First-principles data

We ran DFT-PBEsol on Zr₂CoSi₂ (C2/m, no. 12) (-1% [100] uniaxial strain) and found that its cell volume per atom is 15.5 Å^3/atom.
When Cs₂Na₂MgZnO₄ (C2, no. 5) is calculated with DFT-PBEsol, the cell volume per atom is 16.5 Å^3/atom.
We ran DFT-PBEsol on InGa₄As₃Sb₂ (R3m, no. 160) and found that its cell volume per atom is 26.1 Å^3/atom.
We ran EAM (force field) on MoNi₃ (Pmmn, no. 59) (remark: doubtful: it relaxed to a cell whose proportions differ from the given one's by over 8%) and found that its cell volume per atom is 12.0 Å^3/atom. When it is measured, the volume is 11.90 Å³/atom (diffraction).
We ran rMS-RPBEl on Al2TeSe (C2) and found that its cell volume per atom is 22.6 Å^3/atom.
We ran DFT-r2SCAN on In₂AlGaTe₄ (I-42m, no. 121) and found that its cell volume per atom is 31.1 Å^3/atom.
When Ag₄Zn₂InGa (Cmmm, no. 65) is calculated with rMS-RPBEl, the cell volume per atom is 17.0 Å^3/atom.
When RbNaPtC2 (P3m1) is calculated with r2SCANh, the cell volume per atom is 23.1 Å^3/atom.
We ran DFT (LDA) on TiMoSSe3 (P3m1) (+0.8% biaxial strain in the (0001) plane) and found that its cell volume per atom is 19.6 Å^3/atom.
We ran DFT-r2SCAN on ZrTi₂MoGe₂ (P4mm, no. 99) and found that its cell volume per atom is 16.6 Å^3/atom.
When Ga₂Al₅P₇ (Imm2, no. 44) is calculated with DFT-HSE06, the cell volume per atom is 20.5 Å^3/atom.
We ran DFT-PBEsol on NbPtGa (F-43m) and found that its cell volume per atom is 17.9 Å^3/atom.
When PtAlSn (F-43m) is calculated with DFT-PBEsol, the cell volume per atom is 19.4 Å^3/atom.
We ran r2SCAN+D3(BJ) on AgCuHgSnS₄ (I-4, no. 82) ((100)-plane biaxial strain: +1.5%) and found that its cell volume per atom is 22.7 Å^3/atom.
When La₂CuAsS₅ (Ima2, no. 46) is calculated with DFT-r2SCAN, the cell volume per atom is 21.2 Å^3/atom.
When AgBrCl (P2₁/m, no. 11) is calculated with r2SCAN+D3(BJ), the cell volume per atom is 25.7 Å^3/atom.
When MgLaNi₂Bi₂ (P-3m1, no. 164) is calculated with DFT-r2SCAN, the cell volume per atom is 21.6 Å^3/atom.
When Cs2SrRuO6 (Fm-3m) is calculated with DFT (LDA), the cell volume per atom is 15.7 Å^3/atom.
When Ga4PNSb2 (Amm2) is calculated with DFT-r2SCAN, the cell volume per atom is 21.6 Å^3/atom.
We ran DFT-HSE06 on SrP (C2/m, no. 12) and found that its cell volume per atom is 31.7 Å^3/atom. In the lab, SrP (P-62m) shows a volume of 28.14 Å³/atom (diffraction).
When AlTlBiAsTe₄ (P2/m, no. 10) is calculated with DFT-PBEsol, the cell volume per atom is 29.3 Å^3/atom.
When NbRuAs (F-43m) is calculated with optB88-vdW, the cell volume per atom is 17.9 Å^3/atom.
When Ti3Fe2Ni (P4/mmm) is calculated with DFT-r2SCAN, the cell volume per atom is 12.9 Å^3/atom.
When LaZnPO (R-3m, no. 166) (-1.5% [11-20] uniaxial strain) is calculated with r2SCAN+D3(BJ), the cell volume per atom is 18.1 Å^3/atom.
We ran DFT-PBEsol on NaMgBN₂ (I-4m2, no. 119) (-1.5% [001] uniaxial strain) and found that its cell volume per atom is 14.7 Å^3/atom.
We ran MACE-MPA-0 (machine-learned potential) on PtSi₂ (Fm-3m, no. 225) and found that its cell volume per atom is 16.4 Å^3/atom.
We ran PET-OMAD-S (machine-learned potential) on Pb2STe (R-3m) and found that its cell volume per atom is 29.4 Å^3/atom.
We ran r2SCAN+D3(BJ) on ZrSn₂S₂Se₄ (C2/m, no. 12) and found that its cell volume per atom is 25.2 Å^3/atom.
We ran r2SCAN+rVV10 on GeSbTe₃ (R3m, no. 160) and found that its cell volume per atom is 30.2 Å^3/atom.
We ran DFT-HSE06 on K2InScS4 (P-3m1) and found that its cell volume per atom is 23.5 Å^3/atom.
When SnGeSi (P3m1, no. 156) is calculated with rVV10, the cell volume per atom is 27.2 Å^3/atom.
When In₄TeSeS₂ (Cm, no. 8) is calculated with PET-OMat-S+D3(BJ) (machine-learned potential), the cell volume per atom is 29.7 Å^3/atom.